Computed values

| Compound | Symmetry | Case | Method | Remark | Average volume per atom [Å³/atom] | observed |
|---|---|---|---|---|---|---|
| Pd6NiBi | No. 123 | -1% uniaxial strain along [001] | DFT-PBEsol | - | 15.2 | - |
| Cu6Sn | No. 166 | +2.25% biaxial strain in the (10-10) plane | GFN1-xTB (tight binding) | - | 14.3 | - |
| AlB4N3P2 | No. 42 | - | rev-vdW-DF2 | - | 13.1 | - |
| TaOsAgO6 | No. 149 | - | DFT-r2SCAN | - | 12.6 | - |
| Cd4MgSTe4 | Cm | - | vdW-DF | - | 35.5 | - |
| NiAs-type ZrTe | No. 194 | - | PET-OMAD-S (machine-learned potential) | - | 23.3 | volume 22.49 Å³/atom (diffraction) |
| Hf2PdS6 | No. 2 | - | SevenNet-0+D3(BJ) (machine-learned potential) | doubtful: it relaxed to a cell whose proportions differ from the given one's by over 8% | 18.8 | - |
| UCdO4 | No. 65 | - | SCAN | - | 14.2 | volume 14.09 Å³/atom (diffraction) |
| CuAuLi8 | No. 88 | - | CHGNet 0.3.0 (machine-learned potential) | - | 16.1 | - |
| Pt5PbP | No. 123 | - | DFT-r2SCAN | - | 16.5 | - |
| CaPdRuGe2 | No. 119 | - | MACE-MPA-0 (machine-learned potential) | - | 18.7 | - |
| BaPb2 | P-3m1 | - | SG4 | - | 36.2 | - |
| CaRuC | P4/nmm | at 1.5 GPa | PET-OMat-S (machine-learned potential) | - | 18.4 | - |
| CuScSeTe | No. 160 | - | DFT (LDA) | - | 25.5 | - |
| La4Ag3Au | P4/mmm | - | BEEF-vdW | - | 28.5 | - |
| RbUO3Cl | P21/m | - | DFT-r2SCAN | - | 21.2 | volume 20.88 Å³/atom (296 K, diffraction) |
| RhPt2Cu4Ni | No. 139 | -1.5% biaxial strain in the (001) plane | PET-OMat-S (machine-learned potential) | - | 13.0 | - |
| BaCo2Si | P63/mmc | -1.2% biaxial strain in the (0001) plane | PET-OMat-S (machine-learned potential) | - | 20.1 | - |
| PtLi5 | No. 12 | - | DFT-PBEsol | - | 15.9 | - |
| Ag4Au5Cu | No. 10 | - | DFT-PBEsol | - | 16.3 | - |
| Ni2Te | No. 63 | - | rVV10 | - | 18.2 | - |
| As4S3Te3 | No. 8 | - | r2SCAN+rVV10 | - | 25.3 | - |
| Pt5CuP | No. 123 | +0.75% biaxial strain in the (001) plane | DFT-PBEsol | - | 14.7 | - |
| Sr2IrO4 | No. 139 | - | DFT (LDA) | doubtful | 13.4 | Sr2IrO4 (I41/acd): volume 13.89 Å³/atom (diffraction) |